Calculations on BaCuSnSe4 (I4mm) with PBE+D3 yield a calculated band gap of 0.00 eV.
With SCAN, we obtain for Mn3CuO4 (R-3m) a calculated band gap of 0.00 eV.
Calculations on 2H-NbS2 (P63/mmc) (at 4 GPa) with rev-vdW-DF2 yield a calculated band gap of 0.00 eV. Experimentally, NbS2 (P63/mmc) at ambient pressure has a band gap of 0 eV (a metal, no gap).
Calculations on GeSi5 (P2/m) (at 3 GPa) with DFT-r2SCAN yield a calculated band gap of 0.70 eV.
Calculations on Al3AsSb2 (P3m1) (-1% biaxial strain in the (10-10) plane) with PBE0@PBE yield a calculated band gap of 1.70 eV.
With DFT-PBE, we obtain for Pb2ZrTiO6 (PZT 50/50) (I4mm) a calculated band gap of 2.28 eV.
With rev-vdW-DF2, we obtain for WMoTe4 (P-6m2) a calculated band gap of 0.74 eV.
With WC, we obtain for BaCaZr2O6 (P4/mmm) a calculated band gap of 3.21 eV.
With HSEsol, we obtain for rutile (titanium dioxide) (+0.75% biaxial strain in the (001) plane) a calculated band gap of 3.35 eV. Experiment gives unstrained TiO2 (rutile, P42/mnm) a band gap of 3.0 eV.
With DFT-PBE, we obtain for lonsdaleite (carbon) a calculated band gap of 3.29 eV. As measured, C (diamond, Fd-3m) has a band gap of 5.48 eV (CVD).
With r²SCAN+rVV10, we obtain for Ru3Fe3S8 (R-3m) a calculated band gap of 0.00 eV.
With HSE06@PBE, we obtain for calcite CaCO3 (R-3c) a calculated band gap of 7.25 eV.
Calculations on InGa3Al2N6 (Cm) with HSE06@PBE yield a calculated band gap of 2.86 eV.
Calculations on CoFe (R-3m) with AM05 yield a calculated band gap of 0.00 eV. In the lab, CoFe (phase not stated) shows a band gap of 0 eV (metallic, no gap).
Calculations on vacancy-ordered double perovskite potassium hexabromoplatinate(IV) (Fm-3m) (+3% biaxial strain in the (001) plane, other dimensions held) with HSE06@PBE yield a calculated band gap of 1.96 eV.
With HSE06@PBE, we obtain for GeSi5N8 (R-3m) (-3% biaxial strain in the (0001) plane) a calculated band gap of 3.98 eV.